First-principles data

With DFT-r2SCAN, we obtain for SrSb2 (C2/m, No. 12) a volume of 34.5 Å³/atom. Calculations on Cd24Zn7NiO32 (Cm, No. 8) with DFT-r2SCAN yield a volume of 15.0 Å³/atom. Calculations on chromium silicon telluride (CrSiTe3) (R-3, No. 148) with DFT-r2SCAN yield a barrier to sliding of 0.64 meV/Å² and a barrier to sliding, at the harder gap if there are two of 0.64 meV/Å². With DFT-r2SCAN, we obtain for CrRhAs (P-62m) a density of 8.51 g/cm³, an energy above competing phases of -38 meV/atom, a cohesive energy of 4.37 eV/atom and a states at Fermi level of 0.35 per eV per atom. Calculations on C at an interstitial site (C_i) in monoclinic dysprosium oxide (C2/m, No. 12) with the study of a defect (r2SCAN, against HSE06's band edges) yield a defect's formation energy in mid-gap, under the growth that favours it of 4.34 eV and an interstitial's formation energy in mid-gap, from its element of 4.34 eV. With r2SCAN+rVV10, we obtain for Y3BiS6 (P21/m) a depth of the self-trapped hole's level of 1.18 eV and a hole self-trapping energy of 0.30 eV. With r2SCAN+rVV10, we obtain for La2ZnSnBi3 (P-4m2) a formation energy of -0.72 eV/atom. Calculations on Pb2HfTiO6 (I4mm) with DFT-r2SCAN yield a magnetic moment of 0.00 μB/atom. With r2SCAN+rVV10, we obtain for In5SnSb3Te (C2221, No. 20) a density of 5.60 g/cm³, an energy above competing phases of 9 meV/atom and a cohesive energy of 2.96 eV/atom. With r2SCAN+rVV10, we obtain for CaPdPb (Pnma) (no spin) a calculated band gap of 0.00 eV. With DFT-r2SCAN, we obtain for a (301)-oriented surface of FePd8 (I4/mmm, No. 139) (remark: on (301), next to Pd) a barrier to splitting adsorbed CH4 in r2SCAN of 0.88 eV, a barrier to splitting gaseous CH4 in r2SCAN of 0.766 eV, an energy of CH4's fragments side by side in r2SCAN of 0.37 eV and a transition-state energy for splitting CH4 in r2SCAN of 0.77 eV. Calculations on C at an interstitial site (C_i) in ordered W0.875Mo0.125 (R-3m, No. 166) with DFT-r2SCAN yield a binding energy of one added C atom of -1.98 eV, a volume that one added C atom takes up of 9.0 Å³ and a change of the cell's net moment with one C atom added of 0.00 μB. Calculations on a (170)-oriented surface of Hg2InBr (Cmcm, No. 63) with r2SCAN+rVV10 yield a surface energy of 0.39 J/m2. With DFT-r2SCAN, we obtain for a (312)-oriented surface of Sc3IrSi3 (Pnma, No. 62) a work function of 4.02 eV. Calculations on MgCdZn2O4 (Pm, No. 6) with DFT-r2SCAN yield a volume of 12.8 Å³/atom. Calculations on LaAu3 (P63/mmc, No. 194) with DFT-r2SCAN yield a formation energy of -0.74 eV/atom. Calculations on Ag3Al (Pmmn, No. 59) with DFT-r2SCAN yield a density of 8.75 g/cm³, an energy above competing phases of 29 meV/atom, a cohesive energy of 3.08 eV/atom and a states at Fermi level of 0.30 per eV per atom. Experimentally, Ag3Al (Mn type (cP20), P4332) has a density of 8.7 g/cm³. Calculations on a (100)-oriented surface of Ag3Sb4Te8 (P2/m, No. 10) with r2SCAN+rVV10 (remark: perhaps lowered by a distortion) yield a surface energy of 0.16 J/m2. With DFT-r2SCAN, we obtain for a (110)-oriented surface of B2 TmIr a surface energy of 1.70 J/m2. Calculations on a (331)-oriented surface of ThAg2Cd (Fm-3m, No. 225) with DFT-r2SCAN yield a surface energy of 1.20 J/m2. With the study of adsorption in HSE06+D4 (starting from r2SCAN's structures), we obtain for a (001)-oriented surface of K4UO5 (I4/m, No. 87) (slab: large) an adsorption energy of CO by HSE06+D4 of -1.00 eV. With DFT-r2SCAN, we obtain for SrRu3O9 (P21/m, No. 11) a volume of 12.2 Å³/atom. Calculations on the neutral In vacancy (V_In) in In6Se7 (P21/m, No. 11) with r2SCAN+rVV10 yield a change of the net moment by a vacancy of 0.00 μB. Calculations on Ba3ZnAl4 (Pmmn) with DFT-r2SCAN yield a density of 3.86 g/cm³, an energy above competing phases of 18 meV/atom, a cohesive energy of 3.02 eV/atom and a states at Fermi level of 0.43 per eV per atom. With DFT-r2SCAN, we obtain for wurtzite boron phosphide (P63mc, No. 186) a bulk modulus of 170 GPa. In the lab, BP (zinc blende, F-43m) shows a bulk modulus of 173 GPa (elastic measurements). With r2SCAN+rVV10, we obtain for ordered Hg0.2Cd0.8Te (I-4m2, No. 119) a formation energy of -0.44 eV/atom. With DFT-r2SCAN, we obtain for SrCo6O11 (P63/mmc, No. 194) a formation energy of -1.52 eV/atom. With DFT-r2SCAN, we obtain for Pd6CuSn2 (C2/m, No. 12) a formation energy of -0.42 eV/atom. Calculations on Ta3C2 (R-3m, No. 166) with DFT-r2SCAN yield a formation energy of -0.70 eV/atom. Calculations on SnVO4 (I41md) with DFT-r2SCAN yield a formation energy of -2.20 eV/atom. Calculations on a neutral O vacancy in BiMnO(AsO4) (P-1) (O-rich) with DFT-r2SCAN yield a formation energy of 2.50 eV. With the study of adsorption in BEEF-vdW (on RPBE's structures), we obtain for a (0001)-oriented surface of Li2NiSi (P63/mmc, No. 194) (slab: large) a spread of the adsorption energy of H over BEEF-vdW's ensemble of 0.11 eV, a spread of the adsorption energy of CO over BEEF-vdW's ensemble of 0.14 eV and a spread of the adsorption energy of H less that of CO over BEEF-vdW's ensemble of 0.09 eV.